[r2SCAN] Ga4PAs2Sb (No. 6) (remark: doubtful): harmonic mean of the directional hole effective masses = 0.084 m0
[r2SCAN] Mg3NiO4 (Pm-3m): net magnetization = 0.00 μB per atom
[PBE] CaAg4PSb (R3m): theoretical band gap Eg = 0.00 eV
[LDA] GaIn3Se4 (No. 121), -0.5% biaxial strain in the (001) plane (remark: without LO-TO splitting): ω_max(Γ) = 255 cm-1
[HSE06] SnHg2S3 (No. 164): theoretical band gap Eg = 0.00 eV
[PBEsol+SOC] cubic LaH2: volume = 14.6 Å³ per atom; vs experiment: volume = 15.00 Å³/atom (diffraction)
[r2SCAN] AlLa3O6 (No. 8): CBM effective mass = 0.75 m0
[PBEsol] rocksalt SrTe, -3.6% biaxial strain in the (111) plane: lowest optical-branch frequency at the BZ center (negative for an imaginary mode) = 126.0 cm-1, relative permittivity εr (electronic contribution, averaged over directions) = 6.427, static refractive index n(0) averaged over directions = 2.535, refractive index difference ne − no = 0.019; vs experiment: unstrained SrTe (Fm-3m): refractive index = 2.408 (at 589 nm)
[PET-OMat-S (machine-learned potential)] TiC (No. 186): volume = 11.2 Å³ per atom; vs experiment: TiC (Fm-3m): volume = 10.13 Å³/atom (diffraction)
[PET-OMAD-S (machine-learned potential)] Ge3SiS8 (R-3m): lowest optical-branch frequency at the BZ center (negative for an imaginary mode) = 95.43 cm-1
[PET-MAD-S 1.6 (machine-learned potential)] BaSb2 (No. 11), +1.2% uniaxial strain along [001] (remark: doubtful: it relaxed to a cell whose proportions differ from the given one's by over 8%): volume = 36.4 Å³ per atom
[PBEsol] SnHf (No. 62): volume = 21.8 Å³ per atom; vs experiment: SnHf (P213): volume = 21.88 Å³/atom (diffraction)
[PBE] Mo3WS8 (No. 187), +1% biaxial strain in the (0001) plane: harmonic mean of the directional hole effective masses = 0.652 m0
[MS2] GaBi2SbTe6, sheet, on the lattice of Bi2InSbTe6: E_vac − E_CBM = 4.41 eV
[LAK] SnGe3Si2N8 (Pm), +3% shear strain between [010] and [001]: theoretical band gap Eg = 2.76 eV
[PBE] AlLuLa2O6 (No. 146): formation energy = -3.17 eV atom⁻¹
[GFN1-xTB (tight binding)] BAl3P2As2 (No. 156): bulk modulus B0 = 82 GPa
[PBEsol] Ga2In2SbAs3 (No. 6): avg. NN distance at the Sb site (4 neighbors) = 2.669 angstrom
[PBEsol] Sn5SiGe6 (P3m1), -3% biaxial strain in the (11-20) plane: volume = 26.2 Å³ per atom
[RPBE] Sn3C2Ge (No. 186), +3% biaxial strain in the (11-20) plane, other dimensions held: D(E) averaged from about 0.4 eV below to about 0.4 eV above EF = 0.213 states/eV per atom
[PBEsol] AlNb2C MAX phase, -2% biaxial strain in the (11-20) plane: D(E) averaged from about 0.2 eV below to about 0.2 eV above EF = 0.382 states/eV per atom, energy relative to the unstrained structure = 13.17 meV/atom, mean biaxial stress (tension positive) = -7.536 GPa
[PBEsol] Ba2LuRuO6 (Fm-3m) (remark: not the ground state): cell parameter a = 8.226 angstrom, crystallographic density Dx = 7.718 g/cc, mean nearest-neighbor separation = 2.166 angstrom; vs experiment: a = 8.272 Å (diffraction)
[Tersoff (force field)] 4H-SiC (No. 186), +1.5% biaxial strain in the (0001) plane, other dimensions held (remark: without LO-TO splitting): ω_max(Γ) = 971 cm-1; vs experiment: unstrained SiC (3-layer polytype, F-43m): highest zone-centre phonon = 795 cm⁻¹ (Raman)
[RPBE] Ag3HBr2 (No. 164): CBM effective mass = 0.33 m0
[rSCAN] MgSnO2 (P4mm): theoretical min. direct gap = 2.320 eV
[PET-MAD-S 1.6 (machine-learned potential)] MgPtSe2 (No. 12): lowest optical-branch frequency at the BZ center (negative for an imaginary mode) = 94.98 cm-1
[LDA] schuetteite (Hg3SO6) (No. 152), +2.4% biaxial strain in the (0001) plane: theoretical band gap Eg = 0.43 eV
[PBEsol] rocksalt GaTe (No. 225), at 4 GPa: volume = 23.0 Å³ per atom; vs experiment: GaTe (C2/m) at ambient pressure: volume = 29.94 Å³/atom (diffraction)
[PBEsol] Co2LaGeSi (No. 107): theoretical band gap Eg = 0.00 eV
[r2SCAN] alpha-PbF2 (No. 62) (remark: doubtful): CBM effective mass = 0.94 m0
[PBE] Zn5Mg2STe6 (No. 160): formation energy = -0.58 eV atom⁻¹
[PBEsol] GaBP2 (R3m), -4.5% biaxial strain in the (0001) plane, other dimensions held: lowest optical-branch frequency at the BZ center (negative for an imaginary mode) = 109.9 cm-1